How well do first-principles methods describe Rb2NaVF6 (Fm-3m)?

Lattice constant a
- experiment: 8.468 Å
- calculated, PBEsol: 8.436 Å

Volume
- experiment: 15.18 Å³/atom (diffraction)
- calculated, r2SCAN+U: 15.06 Å³/atom

Density
- experiment: 3.92 g/cm³ (elpasolite, powder)
- calculated, r2SCAN+U: 3.96 g/cm³